Formula & Symmetry & Case & Theory & Remark & Result & experiment \\
\hline
Sc2Co3Ga & R-3m & at 2.5 GPa & DFT (PBEsol) & without LO-TO splitting & highest phonon wavenumber at q = 0 (without LO–TO splitting) 362 cm-1 & - \\
CaMg2NSb & P4/mmm & - & DFT (PBEsol) & - & volume 18.3 Å³ per atom & - \\
Li2AgInCl6 & R3 & - & DFT (PBEsol) & - & bulk elastic modulus 32 GPa & - \\
ScO2 & P-1 & +2% uniaxial strain parallel to [001] & optB88-vdW & - & electronic density of states near the Fermi level (within about 0.2 eV) 0.323 states/eV per atom & - \\
MgZn3S2Se2 & R3m & - & BEEF-vdW & - & calculated lowest direct bandgap 1.435 eV & - \\
InGaAl2N4 & P-42m & +1.6% (110) biaxial strain & r2SCAN meta-GGA & - & volume 12.1 Å³ per atom & - \\
NbRu4Mo & P-6m2 & with the lattice vectors of NbW4Mo & HSE06 hybrid DFT & - & electronic density of states near the Fermi level (within about 0.2 eV) 0.289 states/eV per atom & - \\
BiSeBr & P6_3mc & - & vdW-DF-cx & - & calculated energy band gap 1.25 eV & BiSeBr (Pnma): band gap = 1.5 eV (experimental value quoted from Springer Materials) \\
Ru3Pt2Ni & P4/mmm & +0.75% (100) biaxial strain & r2SCAN meta-GGA & - & calculated energy band gap 0.00 eV & - \\
CuIn3Sb2Te2 & P-4m2 & - & DFT (PBEsol) & - & heat of formation -0.13 eV per atom & - \\
Lu2Si2O7 & P21/c & - & r2SCAN+D3(BJ) & - & electron effective mass m* 0.47 m₀ & - \\
BaMgAu2Zn2 & C2/m & - & MACE-MPA-0 (machine-learned potential) & - & volume 23.1 Å³ per atom & - \\
Bi2Sb4As3Se3 & P-1 & - & MACE-MPA-0 (machine-learned potential) & - & modulus of rigidity (Hill average) 14.54 GPa; E_VRH 37.15 GPa; max. Γ phonon freq. (computed cell) 148.7 cm-1; Poisson's ratio (Voigt–Reuss–Hill average) 0.277; polycrystalline longitudinal sound velocity 2.609 km s⁻¹; polycrystalline transverse sound velocity 1.448 km s⁻¹ & - \\
Be4Zn3CdSe8 & P1 & - & r2SCAN meta-GGA & - & volume 20.4 Å³ per atom & - \\
Ca3SeC3 & Cmmm & - & TPSS & doubtful: it includes the strain energy of another functional's geometry & heat of formation -0.72 eV per atom & - \\
double perovskite Ba2ScSbO6 & - & - & r2SCAN meta-GGA & - & softest optical mode frequency at q = 0 (negative if unstable) 120.5 cm-1; average high-frequency dielectric constant 4.199; long-wavelength index of refraction (isotropic average) 2.049; double refraction (ne − no) 0.000 & - \\